Calculated properties

We ran LAK on La8O8TeSSe2 (C2/m) and found that its mean electron effective mass is 0.88 electron masses.
When PtPd(110) surface (I4_1/amd) (5.6-Å-thick slab) is calculated with PET-OMAD-S (machine-learned potential), the surface energy is 2.08 J/m².
We ran GGA-PBEsol on ScIn3Te4(100) surface (I-42m) (8.3-Å-thick slab) and found that its ionization potential is 5.04 eV.
We ran GGA-PBE on W substituting for Mo in MoGeSi (Cmcm) (25% W) and found that its lattice constant a is 4.644 Å, its lattice constant b is 8.075 Å, its lattice constant c is 4.637 Å, its mean distance from the doped site to its 10 nearest neighbours is 2.681 Å and its change in volume per atom is 0.166 %.
When ordered Sn0.75Ge0.25S2 (P2/m) is calculated with MS2, the theoretical band gap is 1.43 eV.
When GeBiSbTe4 (R3m) is calculated with optB88-vdW (remark: without LO-TO splitting), the highest zone-center phonon frequency is 168 cm⁻¹.
We ran PBE+D3(BJ) on an isolated sheet of NbSeSBr2 (C2/m) (number of layers: 1) (remark: doubtful) and found that its hole mass (harmonic mean over directions) is 2.096 m_e.
We ran GGA-PBE on RuCS (Pmn2_1) and found that its lattice constant a is 2.855 Å, its lattice constant b is 5.442 Å, its lattice constant c is 4.595 Å, its density is 6.752 g/cm³, its mean distance to the nearest neighbour is 1.868 Å and its shortest distance between two atoms is 1.778 Å.
When an isolated sheet of niobium diselenide (NbSe2) (P6_3/mmc) (2L) is calculated with r²SCAN, the work function is 5.72 eV. In the lab, NbSe2 (P63/mmc) shows a work function of 5.9 eV.
When the (100) surface of In2AlSb3 (I-4m2) (9.1 Å film) is calculated with HSE, the ionization potential is 5.03 eV.
When a neutral O interstitial in ferroelectric LiTaO3 (R3c) (40-atom cell) is calculated with GGA-PBE, the theoretical widest gap near the Fermi level is 3.163 eV and the theoretical gap between filled and empty levels is 3.163 eV. When undoped LiTaO3 (R3c) is measured, the band gap is 4.5 eV (UV absorption edge).
We ran GGA-PBE on Pb4SnSe5(11-20) surface (R-3m) (6.6-Å-thick slab) (remark: doubtful: the gap is so narrow that the bands may be crossed or inverted) and found that its theoretical band gap is 0.07 eV.